Calculated properties

* hcp aluminum: r²SCAN (remark: without LO-TO splitting) top zone-centre optical mode 338 cm^-1
* orthorhombic Bi3Mg4Sr2Sb (space group Amm2, orthorhombic): r²SCAN (remark: doubtful) m_e* 0.30 m0
* monoclinic ordered Sc0.25In0.25Al0.5N (space group C2/m, monoclinic): TPSSh calculated band gap E_g 2.76 eV
* ScLiTe2 (space group R3m): GGA-PBEsol (remark: doubtful) total (electronic + ionic) dielectric constant 18.1
* trigonal Sn2InPd9 (space group P-3m1, trigonal): r²SCAN enthalpy of formation -0.50 eV/atom
* trigonal Zn2AuY3 (space group P-3m1, trigonal): WC D(E) averaged from about 0.2 eV below to about 0.2 eV above E_F 0.811 states/eV per atom
* pyrite iron disulfide, under 15 GPa: PET-MAD-S 1.6 (machine-learned potential) orientation-averaged phonon thermal conductivity at 300 K 63.86 W/m·K, isotopically pure lattice thermal conductivity κ_pure at 300 K, averaged over x, y and z 68.22 W/m·K [experiment: FeS2 (Pa-3) at ambient pressure: thermal conductivity 47.8 W/(m K) (single crystal, 295 K)]
* trigonal Pb2Ag2LaSr (space group P-3m1, trigonal): PET-MAD-S 1.6 (machine-learned potential) enthalpy of formation -0.55 eV/atom
* trigonal HfSSe (space group P3m1, trigonal), (0001) in-plane biaxial strain of -1.6%: WC (remark: doubtful: the gap is so narrow that the bands may be crossed or inverted) calculated band gap E_g 0.05 eV
* rhombohedral BiAlZn2O6 (space group R3, rhombohedral): GGA-PBEsol (remark: without LO-TO splitting) top zone-centre optical mode 601 cm^-1
* InAuNiSn (space group P3m1), +1.5% biaxial strain in the (11-20) plane, other dimensions held: HSE (remark: doubtful) E(ε) − E(0) 6.225 meV per atom
* orthorhombic Cd2BeO3 (space group Imm2, orthorhombic), (001) in-plane biaxial strain of -2.4%: MACE-MPA-0+D3(BJ) (machine-learned potential) (remark: without LO-TO splitting) top zone-centre optical mode 740 cm^-1
* trigonal Nb2HfSe6 (space group P-31m, trigonal): r²SCAN D(E) averaged from about 0.2 eV below to about 0.2 eV above E_F 0.519 states/eV per atom
* orthorhombic AgPd2Sr2 (space group Immm, orthorhombic): HSE03 calculated band gap E_g 0.00 eV
* rhombohedral SnPbAg2Cl6 (space group R3, rhombohedral): DFT-LDA m_e* 0.95 m0
* orthorhombic PbSnF4 (lead tin fluoride) (space group Amm2, orthorhombic): SevenNet-0 (machine-learned potential) maximum zone-centre phonon frequency ω_max of the modelled cell 333.7 cm^-1
* orthorhombic ordered LaPdZn0.5Hg0.5Ga2 (space group C222, orthorhombic): r2SCAN+SOC D(E) averaged from about 0.4 eV below to about 0.4 eV above E_F 0.559 states/eV per atom
* tetragonal Ag2ScY (space group P4/mmm, tetragonal): PET-OMAD-S (machine-learned potential) volume 21.2 Å³/atom
* Li4CuBr5 (space group R3m): r²SCAN enthalpy of formation -1.55 eV/atom
* Cd2Be2SSe3 (space group P3m1): r²SCAN (remark: without LO-TO splitting) top zone-centre optical mode 597 cm^-1
* cubic MoSi (space group Pm-3m, cubic): r²SCAN volume 13.9 Å³/atom
* KCN (space group Pmmn): r2SCAN+D3(BJ) total (electronic + ionic) dielectric constant 4.2 [experiment: KCN (cubic, Fm-3m): static permittivity 6.2 (at 2 MHz)]
* hexagonal InZn2N (space group P6_3/mmc, hexagonal): GGA-PBEsol enthalpy of formation 0.21 eV/atom
* PdInSn (space group P42/mmc): r²SCAN D(E) averaged from about 0.2 eV below to about 0.2 eV above E_F 0.333 states/eV per atom, ħω_p (directional average) 6.326 eV, Drude plasma frequency for light polarized in the basal plane 6.390 eV, free-carrier plasma energy in the c direction 6.197 eV, bulk resistivity × MFP, directional mean 13.24 10⁻¹⁶ Ω m², product of resistivity and electron mean free path in the ab plane 12.94 10⁻¹⁶ Ω m²